An antimony-for-bismuth substitution in α-Bi<sub>2</sub>Se<sub>3</sub> (1 out of 14) was studied in HSE06+D3(BJ), where its calculated largest spacing between adjacent energy levels near the Fermi level equals 0.802 eV and its calculated energy of the lowest unoccupied state relative to the highest occupied state equals 0.802 eV. Experimentally, undoped Bi2Se3 (R-3m) has a band gap of 0.3 eV (298 K). An iron-for-germanium substitution in Hg2CuTi-type Mn<sub>2</sub>CoGe (1 out of 8) was studied in PBEsol+DMFT, where its largest long-lived d-shell local moment in the paramagnetic state equals 3.176 μ_B and its largest instantaneous d-electron local moment equals 3.402 μ_B. A nickel-for-tungsten substitution (6-fold site) in monoclinic W<sub>2</sub>As<sub>3</sub> (C2/m, no. 12) (1 out of 12) was studied in MACE-MPA-0 (machine-learned potential), where its substitution energy E<sub>sub</sub> equals 0.59 eV. A neutral Ge vacancy (site 5 of 6) in Ge6S3SeTe2 (Pm) (24-atom cell) was studied in HSE06, where its calculated largest spacing between adjacent energy levels near the Fermi level equals 0.722 eV and its calculated energy of the lowest unoccupied state relative to the highest occupied state equals 0.000 eV. Within PET-OMAD-S (machine-learned potential), a neutral carbon-on-aluminum antisite (next to 6 Al and 6 Hf) in trigonal Hf<sub>3</sub>NbAl<sub>2</sub>C<sub>2</sub> (P3m1, no. 156) (vs. pure elements, 32 atoms/cell) is found to have a formation energy E<sub>f</sub> of 2.94 eV. tetragonal spinel GeCu<sub>2</sub>O<sub>4</sub> was studied in r²SCAN (remark: not the ground state), where its maximum local spin moment equals 0.695 μ_B. Experiment gives GeCu2O4 (I41/amd) an ordered moment of 0.89 μB (for Cu, roughly, at 2 K, by neutron diffraction, on a powder). Within PBEsol, a neutral B vacancy in YNi5B2 (Immm) (32-atom cell, from the pure elements) is found to have a formation energy E<sub>f</sub> of 1.96 eV. monoclinic In<sub>3</sub>Al<sub>5</sub>PAs<sub>7</sub> (Cm, no. 8) was studied in TASK, where its calculated largest spacing between adjacent energy levels near the Fermi level equals 1.847 eV and its calculated energy of the lowest unoccupied state relative to the highest occupied state equals 1.847 eV. Within BEEF-vdW, a (100) slab of monoclinic SnGe<sub>3</sub> (C2, no. 5) (d<sub>slab</sub> = 16.7 Å, hydrogen termination) is found to have a CBM depth below vacuum of 4.29 eV. The (010) surface of Pb4SnS4Se (Cm) (8.4 Å film) was studied in HSE06, where its calculated minimum direct energy gap equals 1.903 eV. monoclinic K<sub>4</sub>Si<sub>2</sub>As<sub>3</sub>P (Cm, no. 8) was studied in r²SCAN, where its hole conductivity effective mass (directional harmonic mean) equals 0.936 m_0, its polycrystalline shear modulus in the Voigt-Reuss-Hill approximation equals 12.60 GPa, its modulus of elasticity (Hill average) equals 32.26 GPa, its energy of mixing ΔE<sub>mix</sub> (reference states: K<sub>2</sub>SiP<sub>2</sub> and K<sub>2</sub>SiAs<sub>2</sub>, both in space group Ibam) equals 1.277 meV atom⁻¹, its ν<sub>VRH</sub> equals 0.280 and its polycrystalline longitudinal sound velocity equals 3.924 km/s. Within HSE06, a barium-for-lanthanum substitution in orthorhombic La<sub>2</sub>Au<sub>3</sub>GaAl<sub>4</sub> (C222, no. 21) (1 out of 6) is found to have a DOS near E<sub>F</sub> (about ±0.4 eV) of 0.381 states/eV per atom. A rhenium-for-magnesium substitution (site 1 of 2) in trigonal Mg<sub>2</sub>SiO<sub>4</sub> (P-3m1, no. 164) (1 out of 8) was studied in r²SCAN, where its substitution energy E<sub>sub</sub> equals 8.27 eV. rhombohedral HfSeH<sub>2</sub> (R-3m, no. 166) was studied in HSE12s+SOC, where its calculated minimum direct energy gap equals 1.605 eV and its hole conductivity effective mass (directional harmonic mean) equals 0.508 m_0. Within rev-vdW-DF2, a neutral Se vacancy (site 3 of 3) in Pt5S4Se6 (P-3m1) (60-atom cell) is found to have a calculated energy of the lowest unoccupied state relative to the highest occupied state of 0.000 eV. The (010) surface of Hf6CoPd2 (Amm2) (13.7 Å film) was studied in HSEsol, where its workfunction equals 4.33 eV. Within PBEsol, a neutral niobium-on-bromine antisite (site 1 of 3) in orthorhombic Cs<sub>5</sub>Nb<sub>2</sub>S<sub>4</sub>Br<sub>9</sub> (Immm, no. 71) (simulation box of 40 atoms) (remark: doubtful: two programs disagree under PBEsol) is found to have a maximum local spin moment of 4.399 μ_B. Within LDA, a lead-for-thallium substitution (12-fold site) in monoclinic AgTl<sub>3</sub>Te<sub>2</sub> (P2<sub>1</sub>/c, no. 14) (1 out of 12) (remark: doubtful: it includes the strain energy of another functional's geometry) is found to have a substitution energy E<sub>sub</sub> of 0.59 eV. Within PBEsol, substitutional molybdenum in trigonal Ge (P-3m1, no. 164) (1 out of 36) is found to have a M<sub>tot</sub> per cell of 2 μ_B and a maximum local spin moment of 1.289 μ_B. monoclinic MgNi<sub>2</sub>O<sub>4</sub> (C2/m, no. 12) was studied in HSE06, where its DOS near E<sub>F</sub> (about ±0.4 eV) equals 0.001 states/eV per atom and its maximum local spin moment equals 0.914 μ_B. Within SevenNet-l3i5 (machine-learned potential), tetragonal Fe<sub>5</sub>Pt<sub>3</sub>PdNi (P4mm, no. 99) is found to have a mean atomic volume of 13.8 Å^3/atom. A neutral selenium vacancy defect (3-fold site) in monoclinic Tl<sub>2</sub>ZrSe<sub>3</sub> (P2<sub>1</sub>/m, no. 11) (vs. pure elements, 24 atoms/cell) was studied in PBEsol, where its formation energy E<sub>f</sub> equals 3.15 eV. An indium-for-vanadium substitution in hexagonal VS (P-6m2, no. 187) (1 out of 18) was studied in r²SCAN, where its DOS near E<sub>F</sub> (about ±0.4 eV) equals 0.729 states/eV per atom. Within HSEsol, a neutral scandium-on-zinc antisite in tetragonal ScZn<sub>2</sub>Ga (P4/mmm, no. 123) (simulation box of 32 atoms) is found to have a DOS near E<sub>F</sub> (about ±0.4 eV) of 0.431 states/eV per atom. Within PET-OMat-S+D3(BJ) (machine-learned potential), a (001) slab of monoclinic RhAsP (P2<sub>1</sub>, no. 4) (13.7 Å thin film) is found to have a surface energy per unit area of 1.52 J/m^2. Ti6CO2 (Pnnm) was studied in HSE12s, where its DOS near E<sub>F</sub> (about ±0.4 eV) equals 0.493 states/eV per atom. Within WC, cubic CuGa<sub>5</sub>O<sub>8</sub> (F-43m, no. 216) is found to have a DOS near E<sub>F</sub> (about ±0.4 eV) of 0.482 states/eV per atom, a spin polarization P close to the Fermi level of -6.03 % and a maximum local spin moment of 0.053 μ_B. Within PET-OMat-S (machine-learned potential), SrCaAg6 (Pmm2) is found to have a B<sub>0</sub> of 36 GPa. A neutral palladium vacancy defect in tetragonal BaPd<sub>4</sub>SnP<sub>2</sub> (P4/mmm, no. 123) (simulation box of 32 atoms) was studied in PBEsol, where its DOS near E<sub>F</sub> (about ±0.4 eV) equals 0.544 states/eV per atom. Within HSE06, a neutral zirconium vacancy defect (site 1 of 2) in monoclinic Zr<sub>2</sub>InS<sub>4</sub> (P2/m, no. 10) (vs. pure elements, 28 atoms/cell) (remark: doubtful: it includes the strain energy of another functional's geometry) is found to have a formation energy E<sub>f</sub> of 3.38 eV. A gallium-for-niobium substitution in monoclinic Ba<sub>2</sub>LaNbO<sub>6</sub> (C2/m, no. 12) (1 out of 4) was studied in r²SCAN, where its M<sub>tot</sub> per cell equals 2 μ_B and its maximum local spin moment equals 0.301 μ_B. tetragonal NiCuIn<sub>4</sub> (P4/mmm, no. 123) was studied in PBEsol (remark: without LO-TO splitting), where its highest phonon wavenumber at q = 0 (without LO–TO splitting) equals 196 cm⁻¹.